Simulation summary

* NbW6 (C2/m, No. 12), ε_biax = +3% in the (001) plane: PET-OMAD-S (machine-learned potential) volume 16.5 A^3/atom
* gray tin (Sn), 2 GPa: GGA-PBEsol volume 33.5 A^3/atom; vs experiment: Sn (Fd-3m) at ambient pressure: volume 34.19 Å³/atom (diffraction)
* SbGaNP (Pm, No. 6): MACE-MPA-0 (machine-learned potential) volume 18.9 A^3/atom
* CaF2 (P42/mnm, No. 136), 2.5 GPa: PET-OMAD-S+D3(BJ) (machine-learned potential) volume 14.9 A^3/atom; vs experiment: CaF2 (Fm-3m) at ambient pressure: volume 13.58 Å³/atom (diffraction)
* Na3Cu2F5 (I4/mmm, No. 139): GGA-PBEsol volume 12.2 A^3/atom
* MgCd3Zn3Se7 (R3m, No. 160), ε_biax = +3% in the (0001) plane: GGA-PBEsol volume 26.3 A^3/atom
* CaPtBi (P-6m2), at 2 GPa: GGA-PBEsol volume 22.8 A^3/atom
* beta-NiMn, ε_biax = +1% in the (001) plane: MEAM (force field) volume 11.6 A^3/atom; vs experiment: unstrained NiMn (Pm-3m): volume 13.23 Å³/atom (diffraction)
* FePtB2 (Amm2, No. 38): PET-OMat-S (machine-learned potential) volume 9.4 A^3/atom
* Ni3PdSi4 (Pm, No. 6): rSCAN volume 12.7 A^3/atom
* Mn2IrNi (C2/m, No. 12): GGA-PBEsol volume 11.9 A^3/atom
* Mg3Ni20P6 (Fm-3m): GGA-PBE volume 11.7 A^3/atom